Crystal  Space group  Case  Method  Remark  Highest-frequency Γ mode without LO–TO splitting [1/cm]  experiment
CuO$_2$Sn  -  2D sheet, +2.25% in-plane biaxial strain  PET-OMAD-S (machine-learned potential)  without LO-TO splitting  493  -
B11 AgZr  -  biaxially strained by -1.5% in the (100) plane, cell otherwise fixed  DFT-PBEsol  without LO-TO splitting  223  -
rock-salt VC  Fm-3m  -  DFT-r2SCAN  without LO-TO splitting  535  -
delta′-NNb  P6$_3$/mmc, no. 194  -  DFT-r2SCAN  without LO-TO splitting  664  -
CuInLi$_4$Sn$_2$  R$\bar{3}$m, no. 166  -  PET-MAD-S 1.6 (machine-learned potential)  without LO-TO splitting  387  -
HfO$_8$Ti$_2$Zr  C222, no. 21  -  DFT-PBEsol  without LO-TO splitting  843  -
hexagonal GaInO$_3$  -  biaxially strained by -2% in the (0001) plane  DFT-PBEsol  without LO-TO splitting  645  -
MoSi$_6$W$_2$  C222, no. 21  -1.5% [001] uniaxial strain, lateral dimensions fixed  MACE-MPA-0 (machine-learned potential)  without LO-TO splitting  458  -
W3MoGeSi7  Amm2  -  PET-OMat-S (machine-learned potential)  without LO-TO splitting  425  -
Cd2HgF6  Immm  -  DFT (LDA)  without LO-TO splitting  391  -
NbP$_2$Ta  P$\bar{6}$m2, no. 187  -  DFT-r2SCAN  without LO-TO splitting  387  -
AuCu3-type Sn$_3$Th  -  -  DFT-PBEsol  without LO-TO splitting  141  -
CdZnAsCl  P3m1  -  optB88-vdW  without LO-TO splitting  244  -
As$_3$BGa$_2$  Imm2, no. 44  biaxially strained by -1% in the (010) plane  MACE-MPA-0 (machine-learned potential)  without LO-TO splitting  390  -
C$_2$HfSi  P6$_3$mc, no. 186  same cell size and shape as TiSiC$_2$  DFT-PBEsol  without LO-TO splitting  946  -
Ge5Si  Imm2  +0.5% biaxial strain in the (001) plane  Tersoff (force field)  without LO-TO splitting  425  -
SSeZn$_2$  P$\bar{4}$m2, no. 115  biaxially strained by -1% in the (001) plane  PBE+D3(BJ)  without LO-TO splitting  293  -
BiRuO3  R3c  -  MACE-MPA-0 (machine-learned potential)  without LO-TO splitting  466  -
NbO$_6$Sr$_2$Ti  P4/mmm, no. 123  -  SevenNet-l3i5 (machine-learned potential)  without LO-TO splitting  596  -
Cu3Bi2PS6  P-3m1  -  MACE-MPA-0 (machine-learned potential)  without LO-TO splitting  322  -
Cl$_9$Rb$_3$Sb$_2$  P321, no. 150  same cell size and shape as Cs$_3$Sb$_2$Cl$_9$  DFT-PBEsol  without LO-TO splitting  297  -
Cl$_3$Cs$_2$I$_3$Sn$_2$  P$\bar{4}$m2, no. 115  -  DFT-PBE  without LO-TO splitting  169  -
INa  Fm$\bar{3}$m, no. 225  -  DFT (LDA)  without LO-TO splitting  132  INa (Fm-3m): highest zone-centre phonon 115 cm⁻¹ (film, far-infrared transmission)
Cu$_2$InO$_4$Sc  P$\bar{3}$m1, no. 164  biaxially strained by -1% in the (0001) plane  DFT-PBEsol  without LO-TO splitting  731  -
BiGaInP  Pmm2, no. 25  -  MACE-MPA-0 (machine-learned potential)  doubtful: it relaxed to a cell whose proportions differ from the given one's by over 8%; without LO-TO splitting  297  -
BiTeBr  P63mc  on the lattice of BiTeCl  PET-MAD-S 1.6+D3(BJ) (machine-learned potential)  without LO-TO splitting  172  BiTeBr (ambient-pressure layered phase, BiTeI type, P3m1): highest zone-centre phonon 152 cm⁻¹ (single crystal, 300 K, Raman spectroscopy)
Cd3SeTe2  P-3m1  -  DFT-PBEsol  without LO-TO splitting  136  -
GeSi$_3$  P$\bar{4}$m2, no. 115  biaxially strained by +3.6% in the (100) plane  PET-OMAD-S (machine-learned potential)  without LO-TO splitting  462  Si0.75Ge0.25 (diamond-type random alloy, Fd-3m): highest zone-centre phonon 502 cm⁻¹ (film, 300 K, Raman scattering)
InN$_2$Sc  R$\bar{3}$m, no. 166  -  DFT-PBE  without LO-TO splitting  559  -
Ru  -  biaxially strained by -1% in the (0001) plane  EAM (force field)  without LO-TO splitting  325  -
AsBi$_5$Se$_3$Te$_3$  P3m1, no. 156  -  GFN1-xTB (tight binding)  without LO-TO splitting  224  -
wurtzite CdSe  P6$_3$mc, no. 186  -  PET-OMat-S (machine-learned potential)  without LO-TO splitting  175  -